First-principles data

| crystal | symmetry | case | method | remark | result | expt. |
|---|---|---|---|---|---|---|
| Au₂Ga₂Sb | P6₃/mmc | neutral antimony-on-gold antisite defect, 30-atom cell | WC | - | N(E) within ~0.4 eV of EF 0.348 states/eV per atom | - |
| Ti₅MnIr₆ | Immm | substitutional platinum on the iridium site (13-fold site), 1 in 12 | PBEsol | - | N(E) within ~0.4 eV of EF 0.612 states/eV per atom; spin polarization near the Fermi level -3.01 %; total spin moment per cell 2.729 μ_B; largest local magnetic moment (spin contribution) 2.170 μ_B | - |
| Co3Pt2NiSi3 | P3m1 | Bi substituting for Si (next to 7 Co and 1 Pt), 1 in 12 | BLYP | - | N(E) within ~0.4 eV of EF 0.728 states/eV per atom | - |
| Ta3Si2 | P4/mbm | Sn substituting for Si, 1 in 12 | HSE06 | - | N(E) within ~0.4 eV of EF 0.409 states/eV per atom | - |
| Ta₃AlC₂ MAX phase | - | substitutional phosphorus on the carbon site, 1 in 16 | r2SCAN | - | N(E) within ~0.4 eV of EF 0.223 states/eV per atom | - |
| Sr₂ScZrO₆ | C2/m | substitutional fluorine on the oxygen site (3-fold site), 1 in 18 | LDA | - | N(E) within ~0.4 eV of EF 0.716 states/eV per atom | - |
| C16 Al₂Cu | - | substitutional manganese on the copper site, 25% Mn | r2SCAN | - | N(E) within ~0.4 eV of EF 0.395 states/eV per atom; spin polarization near the Fermi level -16.30 %; total spin moment per cell 2.688 μ_B; largest local magnetic moment (spin contribution) 2.770 μ_B | - |
| Ti2InN | P63/mmc | Ru substituting for Ti, 1 in 16 | optB88-vdW | - | N(E) within ~0.4 eV of EF 0.563 states/eV per atom | - |
| Rh₄CoAl₅ | P4/mmm | substitutional ruthenium on the cobalt site, 1 in 4 | PBEsol | - | N(E) within ~0.4 eV of EF 0.271 states/eV per atom; spin polarization near the Fermi level 1.08 % | - |
| Mn₃N₂ | I4/mmm | - | r2SCAN | - | N(E) within ~0.4 eV of EF 0.426 states/eV per atom; largest local magnetic moment (spin contribution) 3.269 μ_B | ordered moment 3.4 μB (for Mn, 11 K, neutron powder diffraction) |
| TiTaNbMo₆ | Fmm2 | substitutional hafnium on the niobium site, 1 in 4 | PBEsol | - | N(E) within ~0.4 eV of EF 0.734 states/eV per atom | - |
| HfMnInS₃ | Cmcm | neutral sulfur vacancy defect (4-fold site), 36-atom cell | HSE06 | not the ground state | N(E) within ~0.4 eV of EF 0.209 states/eV per atom; spin polarization near the Fermi level -63.22 %; total spin moment per cell 23.18 μ_B; largest local magnetic moment (spin contribution) 4.175 μ_B | - |